## La$_4$RuCu (space group Cmmm, orthorhombic), lattice fixed to that of La$_4$RuIr
HSE06 hybrid DFT results
electronic DOS in a window of about ±0.2 eV centered on the Fermi energy: 1.154 states/eV per atom

## RbNaGa$_2$Si$_2$ (space group P4mm, tetragonal)
r2SCAN meta-GGA results
remark: doubtful
electronic DOS in a window of about ±0.2 eV centered on the Fermi energy: 0.125 states/eV per atom

## Ru2Si (space group Fm-3m), at 12 GPa
DFT (PBEsol) results
electronic DOS in a window of about ±0.2 eV centered on the Fermi energy: 1.021 states/eV per atom
average v$_F$: 5.298 10⁵ m/s

## Mn$_3$Ga$_2$Al (space group Cmmm, orthorhombic), applied [010]–[001] shear of +4.5%
r2SCAN+rVV10 results
electronic DOS in a window of about ±0.2 eV centered on the Fermi energy: 0.444 states/eV per atom
spin polarization near E$_F$: -35.46 %
maximum spin magnetic moment on a single atom: 2.959 Bohr magnetons
E$_{strain}$: 8.597 meV/atom
shear stress component: 4.644 GPa

## ScNi$_4$Au (space group F$\bar{4}$3m, cubic), +2.4% uniaxial strain parallel to [111]
r2SCAN meta-GGA results
electronic DOS in a window of about ±0.2 eV centered on the Fermi energy: 0.951 states/eV per atom
E$_{strain}$: 5.169 meV/atom
tension-positive uniaxial stress: 5.334 GPa

## BaNi$_3$ (space group R$\bar{3}$m, rhombohedral)
OFR2 results
electronic DOS in a window of about ±0.2 eV centered on the Fermi energy: 0.875 states/eV per atom
average v$_F$: 2.911 10⁵ m/s

## Ni2In-type MnCoGe, -1.5% uniaxial strain parallel to [11$\bar{2}$0]
r2SCAN meta-GGA results
electronic DOS in a window of about ±0.2 eV centered on the Fermi energy: 0.403 states/eV per atom
spin polarization near E$_F$: -2.88 %
maximum spin magnetic moment on a single atom: 3.649 Bohr magnetons
E$_{strain}$: 1.955 meV/atom
tension-positive uniaxial stress: -3.216 GPa
measured: MnCoGe (hexagonal Ni2In-type, P63/mmc): ordered moment = 2.4 μB (for Mn, NMR)

## MoRuAu (space group I4mm, tetragonal)
r2SCAN meta-GGA results
electronic DOS in a window of about ±0.2 eV centered on the Fermi energy: 0.854 states/eV per atom
average v$_F$: 2.580 10⁵ m/s

## Sr$_3$In (space group P4/mmm, tetragonal)
N12-SX results
electronic DOS in a window of about ±0.2 eV centered on the Fermi energy: 0.700 states/eV per atom
average v$_F$: 5.278 10⁵ m/s

## Mg2NiCu3 (space group R-3m)
r2SCAN meta-GGA results
electronic DOS in a window of about ±0.2 eV centered on the Fermi energy: 0.342 states/eV per atom

## AgAl$_5$ (space group P$\bar{3}$m1, trigonal)
OFR2 results
electronic DOS in a window of about ±0.2 eV centered on the Fermi energy: 0.385 states/eV per atom

## MgSc$_2$Pt$_2$ (space group Immm, orthorhombic)
DFT (PBEsol) results
electronic DOS in a window of about ±0.2 eV centered on the Fermi energy: 0.731 states/eV per atom
Voigt–Reuss–Hill shear modulus: 41.07 GPa
modulus of elasticity (Hill average): 110.6 GPa
ħω_p (directional average): 4.248 eV
ρ$_{0λ}$ averaged over transport directions: 11.90 10⁻¹⁶ Ω m²
VRH Poisson's ratio: 0.346

## HfZrBi2S2 (space group Imm2)
r2SCAN+SOC results
electronic DOS in a window of about ±0.2 eV centered on the Fermi energy: 0.249 states/eV per atom

## Mg$_3$Co$_2$Ga (space group P4/mmm, tetragonal)
HSE06 hybrid DFT results
remark: doubtful: it relaxed to a cell whose proportions differ from the given one's by over 8%
electronic DOS in a window of about ±0.2 eV centered on the Fermi energy: 0.313 states/eV per atom
spin polarization near E$_F$: -3.02 %
Voigt–Reuss–Hill shear modulus: 34.59 GPa
modulus of elasticity (Hill average): 86.74 GPa
C11: 82.38 GPa
C12: 40.79 GPa

## Zr$_3$STe$_5$ (space group P3m1, trigonal)
rVV10 results
electronic DOS in a window of about ±0.2 eV centered on the Fermi energy: 0.288 states/eV per atom

## ZrPt2Cu (space group I4/mmm)
HSE06 hybrid DFT results
electronic DOS in a window of about ±0.2 eV centered on the Fermi energy: 0.329 states/eV per atom
average v$_F$: 6.508 10⁵ m/s